NaSrSb [P-62m] was studied in r2SCAN meta-GGA, where its mean mass of the heavier carrier equals 0.53 mₑ. Within r2SCAN meta-GGA, K2TeS2 [Cmc21] is found to have an electronic permittivity of 5.72. Within r2SCAN+rVV10, AgZnGaTe3 [C2221] is found to have a hole mass in the heaviest direction of 0.57 mₑ, a holes' distance to the next band at their edge of 0.03 eV, an electrons' least distance to the next band, among the states near their edge of 0.69 eV, a holes' least distance to the next band, among the states near their edge of 0.01 eV, a distance from the electrons' edge to the other spin's of 0.00 eV and a distance from the holes' edge to the other spin's of 0.00 eV. Within r2SCAN meta-GGA, YAgSe2 [P-3m1] is found to have an electronic permittivity of 8.64. Within r2SCAN meta-GGA, yavapaiite-type BaGe(PO4)2 [C2/m] is found to have a density of 4.24 g/cm³, an energy above competing phases of -39 meV/atom and a cohesive energy of 5.51 eV/atom. Sc2PbTe [P-6m2] was studied in DFT (PBEsol), where its phonon-limited resistivity at 300 K along the best direction, with spin-orbit coupling equals 66.80 μΩ cm, its ratio of the highest to the lowest resistivity by direction, with spin-orbit coupling equals 1.63, its phonon-limited resistivity at 77 K by Ziman's formula, with spin-orbit coupling equals 12.8 μΩ cm, its rise of the phonon-limited resistivity with temperature at 300 K, with spin-orbit coupling equals 0.36 % per K, its Drude lifetime of the electrons at 300 K, with spin-orbit coupling equals 13.3 fs and its plasma energy in PBEsol, with spin-orbit coupling equals 2.19 eV. TbMgNiH4 [P213] was studied in r2SCAN meta-GGA, where its volume equals 10.4 Å³ per atom. Within r2SCAN meta-GGA, Sr3WN4 [P-421c] is found to have a calculated Kane energy of the transition across the least direct gap of 0.26 eV. mercurous oxide (Hg2O) [P-1] was studied in rVV10, where its net magnetic moment equals 0.00 μB per atom. Within r2SCAN+rVV10, ordered SbI1.5Cl1.5 [R3] is found to have a calculated band gap of 2.78 eV. K2AuBi [Cmcm] was studied in r2SCAN, of the electrons alone, at long wavelengths, where its birefringence equals 0.837 and its refractive index equals 2.846. NiMnO2 [Fd-3m] was studied in r2SCAN+U, where its volume equals 10.0 Å³ per atom. CsK2TbCl6 [R3] was studied in DFT (PBEsol), where its largest longitudinal piezoelectric stress coefficient equals 0.23 C/m², its largest longitudinal piezoelectric strain coefficient equals 19.8 pC/N, its largest longitudinal piezoelectric voltage coefficient equals 299.7 mV m/N, its largest piezoelectric shear coefficient equals 21.0 pC/N, its hydrostatic piezoelectric coefficient equals 11.8 pC/N and its largest coupling of a longitudinal thickness vibration equals 4.8 %. Within r2SCAN+rVV10, Ba2NI [R-3m] is found to have a change of the mean refractive index with pressure of 16.73 10⁻³ per GPa, a largest stress-optic coefficient of 55 per TPa, a largest acousto-optic figure of merit for longitudinal sound of 24.09 10⁻¹⁵ s³/kg and a largest Brillouin figure n⁷p²/ρv of 810.3 10⁻⁹ m² s/kg. Pb2CdO2I2 [C2/m] was studied in r2SCAN+rVV10, where its static dielectric constant equals 16.5. Within DFT (PBE), YSiI [P-3m1] is found to have a calculated band gap of 0.00 eV. Within r2SCAN+rVV10, BiOI [I4/mmm] is found to have a lowest optical vibration at Γ of 46 cm⁻¹, a highest vibration at Γ, with the longitudinal shift of 499 cm⁻¹ and a mean frequency of the polar vibrations of 51 cm⁻¹. Within r2SCAN meta-GGA, LuAl2GeSi [P3m1] is found to have a density of 5.59 g/cm³, an energy above competing phases of 12 meV/atom, a cohesive energy of 4.39 eV/atom and a states at Fermi level of 0.27 per eV per atom. LiHo2Ni2B6 [Cmmm] was studied in r2SCAN meta-GGA, where its resistivity at 300 K equals 27.5 μΩ cm. Within DD-r2SCANH with spin-orbit coupling, Na3LuTiO5 [C2/m] is found to have an excess of the least direct gap over the band gap by DD-r2SCANH of 0.00 eV. Al2Ge2Te5 [P-3m1] was studied in r2SCAN+rVV10, where its net magnetic moment equals 0.00 μB per atom. LaTeCl [P4/nmm] was studied in r2SCAN+rVV10, averaged at 300 K, where its mean hole mass equals 0.97 mₑ. Within r2SCAN+rVV10, nickel diarsenide (NiAs2) [C2/c] is found to have a net magnetic moment of 0.00 μB per atom. hexagonal osmium diboride was studied in anisotropic Eliashberg theory in PBEsol, where its superconducting temperature by anisotropic Eliashberg theory equals 6.8 K. When OsB2 (Pmmn) is measured, the superconducting temperature is 2.1 K (by heat capacity, on a single crystal). Within r2SCAN+D4, Hg2SO4 [P2/c] is found to have a density of 7.10 g/cm³ and an energy above competing phases of -70 meV/atom. Within r2SCAN meta-GGA, Ba2Pd4Sb2S [P-3m1] is found to have a net magnetic moment of 0.00 μB per atom. CeZr2O6 [Pca21] was studied in DFT (PBEsol), where its largest longitudinal piezoelectric stress coefficient equals 0.73 C/m², its largest longitudinal piezoelectric strain coefficient equals 2.9 pC/N, its largest longitudinal piezoelectric voltage coefficient equals 11.7 mV m/N, its largest piezoelectric shear coefficient equals 5.9 pC/N, its hydrostatic piezoelectric coefficient equals 3.9 pC/N and its largest coupling of a longitudinal thickness vibration equals 0.7 %. Within r2SCAN meta-GGA, wollastonite (CaSiO3) [P-1] is found to have a volume of 13.2 Å³ per atom. When CaSiO3 (P-1) is measured, the volume is 12.18 Å³/atom (diffraction). Li2HgGeTe4 [I-4] was studied in HSE06 hybrid DFT, where its calculated least direct gap equals 1.88 eV, its density equals 5.24 g/cm³ and its energy above competing phases equals -6 meV/atom. Na5MgSnSb [Pmmn] was studied in r2SCAN+rVV10 with independent particles and r2SCAN+rVV10's gap, where its electronic permittivity by independent particles equals 11.74 and its spread of the onset of absorption between polarisations equals 0.54 eV. K3Cu3As2 [R-3m] was studied in r2SCAN+rVV10, where its formation energy equals -0.38 eV per atom. Within r2SCAN+rVV10, beta-GaS [P63/mmc] is found to have a hole mass in the heaviest direction of 2.49 mₑ, a holes' distance to the next band at their edge of 1.39 eV, an electrons' least distance to the next band, among the states near their edge of 0.23 eV, a holes' least distance to the next band, among the states near their edge of 1.01 eV and a mean electron mass within the layers of 0.48 mₑ.